Computed values

formula; symmetry; system; method; cell volume per atom [Å^3/atom]; measured
Rb2MoOCl5; I4mm, no. 107; -; r2SCAN; 27.3; -
ordered GaSe0.75S0.25; Cm, no. 8; Cm chemical order, 44% hetero-pairs; PET-OMat-S+D3(BJ) (machine-learned potential); 23.7; -
Pb4SnSe3Te2; I4mm, no. 107; -; r2SCAN; 31.5; -
TiFe2Al; Fm-3m, no. 225; -; PET-OMat-S (machine-learned potential); 12.3; -
SrGeF; R-3m, no. 166; -; HSE06; 21.0; -
Na3Eu3Sb2Bi; P-62m; -; PET-OMat-S (machine-learned potential); 31.4; -
MgCdZn5O7; R3m, no. 160; at p = 5 GPa; r2SCAN; 12.0; -
SrPdCuAsSb; P4/nmm; -; r2SCAN; 21.1; -
K2AlF6; P-3m1, no. 164; at p = 15 GPa; WC; 10.9; -
ZrTa7; P4/mmm, no. 123; -; GAM; 18.9; -
Ga2Se2Te; I41md, no. 109; -; HSE06; 29.4; volume 28.26 Å³/atom (diffraction)
FeAuSb4; P2/m, no. 10; under biaxial strain of +3% in the (001) plane; PET-OMat-S (machine-learned potential); 24.7; -
Li14Mn2O9; P-3, no. 147; under biaxial strain of +3% in the (0001) plane; HISS; 9.6; -
Sb4Al3P6As; R3m; -; r2SCAN; 28.5; -
Pd2B; P63/mmc; -; PBEsol; 12.1; Pd2B (Pnnm): volume 12.47 Å³/atom (diffraction)
Tl2SnH5F; I4mm, no. 107; -; optPBE-vdW; 17.2; -